spinel Co₂GeO₄ was studied in GGA-PBEsol, where its cell volume per atom equals 10.0 Å³/atom.
Within rVV10, PbCdPF in P4/nmm is found to have a cell volume per atom of 20.9 Å³/atom.
rhombohedral Ge₂C₃ in R3m (at p = 2 GPa) was studied in DFT-LDA, where its cell volume per atom equals 10.5 Å³/atom.
Pt3NiSi4 in R3 was studied in GGA-PBE, where its cell volume per atom equals 14.5 Å³/atom.
HfTiN2 in Cm was studied in SevenNet-0 (machine-learned potential), where its cell volume per atom equals 10.7 Å³/atom.
monoclinic Ag₅AuSn₂ in Pm was studied in r²SCAN, where its cell volume per atom equals 18.8 Å³/atom.
Within SevenNet-l3i5 (machine-learned potential), tetragonal MoCo₂Al in P4/mmm is found to have a cell volume per atom of 12.5 Å³/atom.
monoclinic Ge₅Si₇ in Cm (+1% (001) biaxial strain) was studied in GFN1-xTB (tight binding), where its cell volume per atom equals 23.2 Å³/atom.
Within PET-OMAD-S (machine-learned potential), spinel CuRh₂Se₄ (at p = 20 GPa) is found to have a cell volume per atom of 16.6 Å³/atom.
Within PET-OMat-S+D3(BJ) (machine-learned potential), Rb2Ni3S4 in Fmmm (-1.5% uniaxial strain along [010]) is found to have a cell volume per atom of 21.2 Å³/atom.
Experiment gives unstrained GaAs (F-43m) a volume of 22.59 Å³/atom (diffraction). Within GFN1-xTB (tight binding), zinc-blende GaAs in F-43m (-1% biaxial strain in the (110) plane) is found to have a cell volume per atom of 23.8 Å³/atom.
KRbAu2O4 in Amm2 (-3% biaxial strain in the (001) plane) was studied in PBE+D3 (remark: doubtful: it relaxed to a cell whose proportions differ from the given one's by over 8%), where its cell volume per atom equals 19.2 Å³/atom.
As measured, HfO2 (P21/c) has a volume of 11.53 Å³/atom (diffraction). Within DFT-LDA, monoclinic HfO2 in P21/c is found to have a cell volume per atom of 11.0 Å³/atom.
Within r²SCAN, tetragonal Na₄Cd₂CS₂ in P4/mmm is found to have a cell volume per atom of 20.7 Å³/atom.
Within AM05, alpha-CsReO₄ is found to have a cell volume per atom of 22.9 Å³/atom.
Within GGA-PBEsol, Ru2Co2NiSi10 in Cm (+2% biaxial strain in the (001) plane) is found to have a cell volume per atom of 13.6 Å³/atom.
Within MACE-MPA-0 (machine-learned potential), monoclinic AuCu₃Sn₄ in P2/m (+1% (001) biaxial strain) is found to have a cell volume per atom of 20.7 Å³/atom.
When BN (F-43m) is measured, the volume is 5.91 Å³/atom (diffraction). w-BN in P63mc was studied in non-SCC DFTB (tight binding), where its cell volume per atom equals 6.4 Å³/atom.
When unstrained Bi2Te3 (R-3m) is measured, the volume is 33.87 Å³/atom (diffraction). rhombohedral Bi₂Te₃ in R3̄m (+0.8% (0001) biaxial strain) was studied in PET-OMAD-S+D3(BJ) (machine-learned potential), where its cell volume per atom equals 31.7 Å³/atom.
As measured, Mg3P2 (Pn-3m) has a volume of 20.75 Å³/atom (diffraction). trigonal Mg₃P₂ in P3̄m1 was studied in r²SCAN, where its cell volume per atom equals 19.4 Å³/atom.
In the lab, Na2CdPb (F-43m) shows a volume of 25.22 Å³/atom (diffraction). Within r²SCAN+SOC, cubic Na₂CdPb in F4̄3m is found to have a cell volume per atom of 25.1 Å³/atom.
Within CHGNet 0.3.0 (machine-learned potential), Y4Sc2InGaN8 in Cm (-2.4% biaxial strain in the (001) plane) is found to have a cell volume per atom of 12.9 Å³/atom.
orthorhombic W₂Mo₃ in Fmmm was studied in r²SCAN, where its cell volume per atom equals 15.8 Å³/atom.
In experiments on AgNbO3 (Pbcm), the volume is 12.15 Å³/atom (292 K, diffraction). Within MACE-MPA-0 (machine-learned potential), rhombohedral AgNbO₃ in R3c is found to have a cell volume per atom of 12.9 Å³/atom.